Simulation summary

Task: estimate the DFT (LDA) result for a sheet of PbBr2 in R-3m (3 layers).
Answer: ionization energy 7.10 eV

Q: What does SCAN give for an atomically thin sheet of BiSbSe2Te in R3m, no. 160 (3 layers)?
A: The ionization energy is 5.40 eV.

Task: estimate the DFT-PBE result for BaCd2P2(11-20) in P-3m1, no. 164 (8.9 Å film).
Answer: ionization energy 3.86 eV

Q: What does DFT-PBEsol give for a neutral S vacancy (site 1 of 6) in a sheet of As2S3 (arsenious sulfide) (20-atom cell)?
A: The ionization energy is 5.62 eV.

Task: estimate the DFT-PBE result for SrCd2As2(10-11) in P-3m1, no. 164 (10.2 Å film).
Answer: ionization energy 3.81 eV

Q: What does DFT (LDA) give for β-YPS(110) (10.7 Å film)?
A: The ionization energy is 6.49 eV.

Task: estimate the DFT-PBE result for the (100) surface of Pb3Se2Te in Immm (8.9 Å film).
Answer: ionization energy 4.60 eV

Q: What does HSE06@PBE give for BaNCSCl(010) in P21/m, no. 11 (9.1 Å film)?
A: The ionization energy is 6.39 eV.

Q: What does DFT-r2SCAN give for the (010) surface of NaNO2 in Imm2 (5.5 Å film)?
A: The ionization energy is 6.70 eV.

Task: estimate the DFT-PBE result for the (110) surface of HfSiO4 in I41/amd (4.7 Å film).
Answer: ionization energy 7.84 eV

Task: estimate the DFT-PBE result for the (110) surface plane of hawleyite (cadmium monosulfide) (14.6 Å film).
Answer: ionization energy 5.98 eV
Measurements on CdS (phase not stated) find an ionisation energy of 6.7 eV (single crystal, (110) face, 1x1 surface).

Task: estimate the DFT-PBE result for h-magnesium monoxide(11-20) (8.8 Å film).
Answer: ionization energy 5.28 eV
As measured, MgO (Fm-3m) has an ionisation energy of 6.7 eV (MIES).

Task: estimate the DFT-PBEsol result for an atomically thin sheet of In3Ga5Se8.
Answer: ionization energy 5.96 eV

Q: What does HSE06@PBE give for an atomically thin sheet of BN (boron nitride) in P-6m2, no. 187 (5 layers)?
A: The ionization energy is 6.59 eV.

Task: estimate the PBE+D3(BJ) result for an atomically thin sheet of 2H ε-gallium monoselenide (3 layers).
Answer: ionization energy 5.28 eV
Experiment gives GaSe (P-6m2) an ionisation energy of 5.4 eV (ultraviolet photoemission in ultrahigh vacuum).

Q: What does DFT-PBEsol give for the (100) surface of HfSnO4 in Cmmm (10.1 Å film)?
A: The ionization energy is 7.29 eV.

Q: What does DFT-PBEsol give for In3AsSb2(11-20) in P3m1, no. 156 (4.5 Å film)?
A: The ionization energy is 4.91 eV.

Q: What does DFT-PBE give for an atomically thin sheet of alpha-germanium(II) selenide (1 layer)?
A: The ionization energy is 4.50 eV.
When GeSe (orthorhombic (GeS-type, Pnma)) is measured, the ionisation energy is 5.47 eV (photoemission).

Task: estimate the DFT (LDA) result for an atomically thin sheet of CrSBr (chromium thiobromide) in Pmmn, no. 59 (2 layers).
Answer: ionization energy 5.90 eV

Q: What does DFT (LDA) give for an atomically thin sheet of BiSbSTe2 in R3m, no. 160 (2 layers) (remark: doubtful)?
A: The ionization energy is 6.02 eV.

Task: estimate the PBE+D3(BJ) result for an atomically thin sheet of α-gallium germanium telluride (2 layers).
Answer: ionization energy 4.66 eV

Task: estimate the DFT-PBE result for the (100) surface plane of stishovite (silicon(IV) oxide) in P42/mnm, no. 136 (19.0 Å film).
Answer: ionization energy 8.35 eV
Experimentally, SiO2 (amorphous) has an ionisation energy of 9.4 eV.

Q: What does DFT-r2SCAN give for a (001) slab of GeO2 (germanium(IV) oxide) (about 9 Å thick)?
A: The ionization energy is 8.45 eV.

Q: What does DFT-PBEsol give for the (100) surface of MgSiO3 in C2/m (12.3 Å film)?
A: The ionization energy is 7.75 eV.